## ZnNbF6 [Fm-3m]
optB86b-vdW results
V/N: 16.1 Å3/atom

## SnAg₂ [Cmcm]
DFT-LDA results
V/N: 18.6 Å3/atom

## SbAs3Se2Te4 [Pm]
r2SCAN+D3(BJ) results
V/N: 27.6 Å3/atom

## Al₃Co₂ [P3̄m1]
GGA-PBEsol results
V/N: 13.3 Å3/atom

## SiF₄ [C2/c]
PET-MAD-S 1.6+D3(BJ) (machine-learned potential) results
V/N: 14.1 Å3/atom
experimental value: SiF4 (I-43m): volume 15.83 Å³/atom (diffraction)

## Cu₃K₂Br₅ [C2/m]
r²SCAN results
V/N: 25.6 Å3/atom

## TaVCSe₂ [P3m1]
r2SCAN+rVV10 results
V/N: 16.1 Å3/atom

## C₁₂H₁₀Cl₂HgN₂O₄ [P1̄]
HSE06+D3 results
V/N: 11.4 Å3/atom
experimental value: volume 11.63 Å³/atom (298 K, diffraction)

## Chevrel-phase Mo₃S₄, -0.75% uniaxial strain along [1-100]
r²SCAN results
V/N: 19.2 Å3/atom
experimental value: unstrained Mo3S4 (R-3): volume 18.99 Å³/atom (diffraction)

## Mn3Ir [P63/mmc], at 2 GPa
SevenNet-l3i5 (machine-learned potential) results
V/N: 11.7 Å3/atom

## AlIn₃N₃As [Pm], +1.2% biaxial strain in the (100) plane
GGA-PBEsol results
V/N: 17.1 Å3/atom

## Zn₂BaRb₂S₄ [P1]
GGA-PBEsol results
V/N: 28.1 Å3/atom

## hexagonal CrSi₂, -0.5% uniaxial strain along [0001]
r²SCAN results
V/N: 11.6 Å3/atom
experimental value: unstrained CrSi2 (P6422): volume 12.02 Å³/atom (diffraction)

## PdMg₂ [Fm3̄m]
r²SCAN results
V/N: 20.5 Å3/atom

## NpB₆ [P4/mmm]
PET-OMat-S (machine-learned potential) results
V/N: 9.7 Å3/atom

## InHf₃N₂ [P6₃/mmc], at 16 GPa
r²SCAN results
remark: doubtful
V/N: 13.8 Å3/atom

## ordered CdSe₀.₅Te₀.₅ [P3m1], +2% biaxial strain in the (11-20) plane
HSE results
V/N: 32.8 Å3/atom

## WNbTaHfC₄ [Cm], -1.5% uniaxial strain along [001]
HSE results
V/N: 11.0 Å3/atom

## Sb₂S₇ [P1̄], -1% biaxial strain in the (001) plane
rev-vdW-DF2 results
V/N: 25.4 Å3/atom

## Pd3Sn7 [Im-3m]
SevenNet-l3i5 (machine-learned potential) results
V/N: 23.0 Å3/atom

## YSeS [Cm]
HSE results
V/N: 24.7 Å3/atom

## ordered Si₁.₅Ge₀.₅C [Cmc2₁], +1% uniaxial strain along [100]
MACE-MPA-0 (machine-learned potential) results
V/N: 13.5 Å3/atom

## NbLaP₂ [R3̄m]
GGA-PBEsol results
V/N: 20.0 Å3/atom

## Al₄NiRhRu₂ [P4mm]
r²SCAN results
V/N: 12.9 Å3/atom

## AlAuB4 [P6/mmm], at 9 GPa
GGA-PBEsol results
V/N: 9.0 Å3/atom

## HfBi₂PbO₆ [R3]
HSE results
V/N: 15.9 Å3/atom

## Ne [Fm3̄m]
HSE06+D3 results
remark: doubtful: the pseudopotential, basis or grid may have caused an error
V/N: 18.1 Å3/atom

## MnPtPdTe₆ [P312]
GGA-PBEsol results
V/N: 24.1 Å3/atom

## HgLaSbS [R3̄m], -1.2% biaxial strain in the (0001) plane
GGA-PBEsol results
V/N: 27.5 Å3/atom

## Sc5Ag4Cd [P4/mmm]
DFT-LDA results
V/N: 19.0 Å3/atom

## Cu2Sb-type MnAlGe [P4/nmm], -0.5% uniaxial strain along [100]
r²SCAN results
remark: doubtful
V/N: 14.8 Å3/atom
experimental value: unstrained MnAlGe (P4/nmm): volume 15.15 Å³/atom (diffraction)

## Al₆RuRh₅ [Cmmm]
PET-OMat-S (machine-learned potential) results
V/N: 13.5 Å3/atom